DFT results

Crystal & Space group & Theory & Remark & Result & lab value \\
\hline
NaInO2 & R-3m, #166 & PBEsol & - & unit-cell parameter a 3.242 Å; c-axis lattice parameter 16.377 Å & a = 3.235 Å (rhombohedral delafossite, hexagonal setting) \\
Cr3Si-type Mo3Al & - & RPBE & - & unit-cell parameter a 4.991 Å & a = 4.95 Å (A15) \\
Bi2Hg3S2Cl8 & C2/m & optB86b-vdW & - & unit-cell parameter a 13.047 Å; unit cell dimension b 7.432 Å; c-axis lattice parameter 9.319 Å; unit cell parameter beta 117.26 ° & a = 12.938, b = 7.383, c = 9.261 Å (on the paper's own axes) \\
RbOs2O6 & Fd-3m, #227 & vdW-DF-cx & - & unit-cell parameter a 10.135 Å & a = 10.114 Å (300 K, diffraction) \\
half-Heusler MnNiSb & - & r2SCAN0 & - & unit-cell parameter a 5.918 Å & a = 5.915 Å (MgAgAs type) \\
RbCuZrSe3 & Cmcm & PBEsol & - & unit-cell parameter a 3.853 Å; unit cell dimension b 15.181 Å; c-axis lattice parameter 10.080 Å & a = 3.895 Å (single crystal, 293 K, single-crystal X-ray diffraction, on the paper's own axes) \\
Ni2TaAl & Fm-3m & PBE & - & unit-cell parameter a 5.986 Å & a = 5.949 Å (Cu2MnAl type) \\
V2CAs MAX phase & - & LDA & - & unit-cell parameter a 3.049 Å; c-axis lattice parameter 11.188 Å & a = 3.11, c = 11.3 Å (MAX phase) \\
Bi2CdS4 & C2/m & LDA & - & unit-cell parameter a 12.829 Å; unit cell dimension b 3.926 Å; c-axis lattice parameter 14.351 Å; unit cell parameter beta 116.52 ° & a = 13.12, b = 3.986, c = 14.623 Å (single crystal, 296.2 K, single-crystal X-ray diffraction, on the paper's own axes) \\
CsYZnSe3 & Cmcm, #63 & HSE06 & - & unit-cell parameter a 4.167 Å; unit cell dimension b 16.155 Å; c-axis lattice parameter 10.985 Å & a = 4.141, b = 15.815, c = 10.928 Å (153 K, diffraction, on the paper's own axes) \\
Li2SiO3 & Cmc2_1, #36 & r²SCAN & - & unit-cell parameter a 9.359 Å; unit cell dimension b 5.367 Å; c-axis lattice parameter 4.658 Å & a = 9.394, b = 5.404, c = 4.649 Å (298 K, diffraction, on the paper's own axes) \\
EuCd2P2 & P-3m1, #164 & HSE06 & - & unit-cell parameter a 4.344 Å; c-axis lattice parameter 7.202 Å & a = 4.324, c = 7.179 Å (powder X-ray diffraction) \\
KPb2Cl5 & P2_1/c, #14 & SCAN & it relaxed far from the starting structure & unit-cell parameter a 8.828 Å; unit cell dimension b 7.963 Å; c-axis lattice parameter 12.465 Å; unit cell parameter beta 89.81 ° & - \\
NaSmP2S6 & P2_1/c, #14 & SCAN & - & unit-cell parameter a 11.661 Å; unit cell dimension b 7.316 Å; c-axis lattice parameter 11.097 Å; unit cell parameter beta 111.49 ° & - \\
LaOs4Sb12 & Im-3 & SCAN & - & unit-cell parameter a 9.311 Å & a = 9.303 Å (filled skutterudite) \\
AuI & P4_2/ncm, #138 & BEEF-vdW & it relaxed far from the starting structure & unit-cell parameter a 5.114 Å; c-axis lattice parameter 12.883 Å & a = 4.35, c = 13.73 Å (tetragonal, powder) \\